{"formula": "β-WB", "sg": "Cmcm", "xc": "PBEsol", "average volume per atom [Å3/atom]": 10.3, "observed": "WB (I41/amd): volume = 10.27 Å³/atom (diffraction)"}
{"formula": "BaRaCaSO6", "sg": "F-43m", "xc": "HSE06", "calculated electronic band gap [eV]": 4.85}
{"formula": "Pb2Zn2STe2Se", "sg": "Pm", "xc": "PET-OMAD-S (machine-learned potential)", "K0 [GPa]": 35}
{"formula": "HfTiSi", "sg": "I4/mmm", "xc": "r2SCAN", "ΔEf [eV atom⁻¹]": -0.76}
{"formula": "CaLaS2", "sg": "P4/mmm", "xc": "HSE12s", "calculated electronic band gap [eV]": 0.00}
{"formula": "TiAu4Al", "sg": "Cmmm", "xc": "r2SCAN", "ΔEf [eV atom⁻¹]": -0.43}
{"formula": "InB3As2Sb2", "sg": "P-4m2", "xc": "PBEsol", "θD from elastic constants [K]": 392.6}
{"formula": "Ba2HfSe4", "sg": "I4/mmm", "xc": "HSE06", "calculated smallest valence-to-conduction band gap at the same k-point [eV]": 1.373}
{"formula": "LaCoO3", "sg": "R-3c", "xc": "PBEsol", "ΔEf [eV atom⁻¹]": -2.32, "observed": "formation enthalpy = -1232 kJ/mol (powder, 298.15 K, acid solution calorimetry)"}
{"formula": "CsRb2AgF4", "sg": "Imm2", "xc": "r2SCAN", "calculated smallest valence-to-conduction band gap at the same k-point [eV]": 2.681}
{"formula": "PdSe2Br2Cl4", "sg": "P-1", "xc": "rVV10", "hole effective mass (harmonic mean over directions) [m0]": 1.519, "G_VRH [GPa]": 4.88, "polycrystalline Young's modulus (Hill) [GPa]": 13.23, "ν (Hill average)": 0.357}
{"formula": "Mg2ZnS3", "sg": "Cc", "xc": "PBEsol", "static εr": 7.4}